(010) CN$_3$NbTi$_3$ surface (space group Cm, #8), film thickness 4.5 Å by PBEsol -> workfunction 3.61 eV
Ru2Pt (space group Immm), (001) surface, 4.1 Å film by LDA -> workfunction 4.24 eV
(001) rutile molybdenum dioxide surface, film thickness 8.0 Å by PBEsol -> workfunction 3.92 eV; vs experimental value: MoO2 (P21/c): work function = 5.9 eV (photoemission spectroscopy)
Fe$_3$Sn, (0001) film, approx. thickness 8 Å, Si instead of the outermost Sn by PBE -> workfunction 4.50 eV
(110) bcc tantalum surface, film thickness 13.9 Å by MS2 -> workfunction 4.84 eV; vs experimental value: work function = 4.8 eV (single crystal, (110) face, linear temperature fit extrapolated to 0 K, thermionic emission)
(100) ordered Sn$_{0.5}$Ge$_{0.5}$ surface (space group C2/m, #12), film thickness 10.7 Å by PBEsol -> workfunction 4.32 eV
(101) FeZr$_2$ surface (space group I4/mcm, #140), film thickness 8.3 Å by r²SCAN -> workfunction 3.71 eV
(110) rocksalt lanthanum monoselenide surface, film thickness 10.6 Å by PBE -> workfunction 2.42 eV
S$_4$SeTe$_3$Zr$_4$, sheet by PBEsol (remark: doubtful) -> workfunction 4.88 eV
(100) tellurium surface (space group Cmmm, #65), film thickness 9.0 Å by r²SCAN (remark: doubtful) -> workfunction 4.80 eV; vs experimental value: Te (hexagonal, P3121): work function = 4.95 eV
(111) Ga$_3$Ti surface (space group Pm$\bar{3}$m, #221), film thickness 6.8 Å by r²SCAN+SOC -> workfunction 4.50 eV
(110) MoNW surface (space group Imma, #74), film thickness 4.5 Å by PBEsol -> workfunction 4.27 eV
CrSb$_2$Ti, (10-10) film, approx. thickness 14 Å, P instead of the outermost Sb by LDA -> workfunction 4.77 eV
C (space group R-3m), sheet, 3 layers by rev-vdW-DF2 (remark: doubtful) -> workfunction 4.44 eV; vs experimental value: C (graphene monolayer, P63/mmc): work function = 4.4 eV (monolayer, UPS)
(110) beta-strontium disilicide surface (space group I4$_1$/amd, #141), film thickness 7.8 Å by PBEsol -> workfunction 3.39 eV
SrSnP (space group P4/nmm), (100) surface, 10.8 Å film by PBEsol -> workfunction 3.57 eV
(110) CuIrNi$_2$ surface (space group Pmmm, #47), film thickness 4.2 Å by PW91 -> workfunction 4.95 eV
(11$\bar{2}$0) Al$_2$Ge$_2$Y surface (space group P$\bar{3}$m1, #164), film thickness 4.2 Å by PBEsol -> workfunction 3.95 eV
(110) half-Heusler niobium iron antimonide surface, film thickness 10.4 Å by r²SCAN -> workfunction 4.09 eV
(11$\bar{2}$0) Al$_2$CuNiPt surface (space group P3m1, #156), film thickness 6.1 Å by PBEsol -> workfunction 4.72 eV
Ge$_2$S$_4$SeSn$_2$Te$_3$, sheet by revPBE+D3 (remark: doubtful) -> workfunction 5.13 eV
(11$\bar{2}$0) CoNiSi$_4$ surface (space group R$\bar{3}$m, #166), film thickness 5.7 Å by PBEsol -> workfunction 4.94 eV
(100) GeNiPtSi surface (space group Pmn2$_1$, #31), film thickness 7.1 Å by PBEsol -> workfunction 4.82 eV
Ge$_2$HSn$_2$, sheet by PBEsol -> workfunction 4.46 eV
HfSe$_4$Ta, Se-site Bi (next to 2 Hf and 1 Ta) in a sheet, 4.17% Bi-doped by LDA (remark: doubtful) -> workfunction 5.18 eV
β-Sn (space group I41/amd), (001) surface, 8.7 Å film by r²SCAN -> workfunction 4.07 eV; vs experimental value: Sn (β (white), I41/amd): work function = 4.42 eV (photoelectric)
(001) Mg$_2$Zn surface (space group C2/c, #15), film thickness 12.5 Å by PBE -> workfunction 3.82 eV
(11$\bar{2}$0) titanium aluminide surface (space group P$\bar{6}$m2, #187), film thickness 10.1 Å by BLYP -> workfunction 3.11 eV
(10$\bar{1}$0) CN$_2$Ti$_3$ surface (space group P$\bar{3}$m1, #164), film thickness 7.9 Å by PBE -> workfunction 3.90 eV
(11$\bar{2}$0) C$_4$MoSi$_3$ surface (space group P3m1, #156), film thickness 4.7 Å by PBE -> workfunction 4.84 eV
(100) bct indium surface, film thickness 6.7 Å by PBEsol -> workfunction 4.11 eV; vs experimental value: In (I4/mmm): work function = 4.12 eV
(110) PtSiZr surface (space group F$\bar{4}$3m, #216), film thickness 6.4 Å by PBE -> workfunction 3.89 eV